When AsRhTi [F-43m] is calculated with PET-OMat-S (machine-learned potential), the bulk modulus is 136 GPa.
When Al2W [Cmcm] is calculated with LDA (VWN), the density of states within about 0.2 eV of the Fermi level is 0.270 states/eV per atom.
When B2 CoTi (+4.5% shear strain between [001] and [110]) is calculated with MEAM (force field), the lowest optical phonon at the zone centre (negative if imaginary) is 284.9 cm⁻¹.
We ran DFT-HSE06 on CaCu2Pb2Sc [P-3m1] (+1% biaxial strain in the (0001) plane) (remark: without LO-TO splitting) and found that its highest zone-center phonon is 212 cm-1.
When chalcopyrite silver indium telluride (at 0.5 GPa) is calculated with DFT-HSE06, the volume is 33.8 Å³/atom. In experiments on AgInTe2 (I-42d) at ambient pressure, the volume is 33.02 Å³/atom (diffraction).
When CN3RuTa3 [Pm] is calculated with optPBE-vdW, the formation energy is -0.71 eV/atom.
When CaSc2Se4 [I422] (on the lattice of CaAl2Se4) is calculated with DFT-HSE06, the calculated band gap is 1.99 eV.
When Br2F2KRb [Cmcm] (+1.5% biaxial strain in the (100) plane) is calculated with PET-MAD-S 1.6+D3(BJ) (machine-learned potential), the energy relative to the unstrained cell is 2.162 meV/atom and the mean in-plane stress, positive in tension is 0.875 GPa.
When As4HgSc4Se [R3m] is calculated with DFT-r2SCAN, the formation energy is -0.97 eV/atom.
We ran DFT-r2SCAN on NbCuNi6 [Cmmm] (at 8 GPa) and found that its density of states within about 0.2 eV of the Fermi level is 0.984 states/eV per atom.
When AlB3N3P [R3m] is calculated with DFT-HSE06, the volume is 8.5 Å³/atom.
We ran TM on HgTe5Zn4 [I-4m2] (at 2 GPa) (remark: doubtful: the cell isn't fully relaxed) and found that its volume is 28.1 Å³/atom.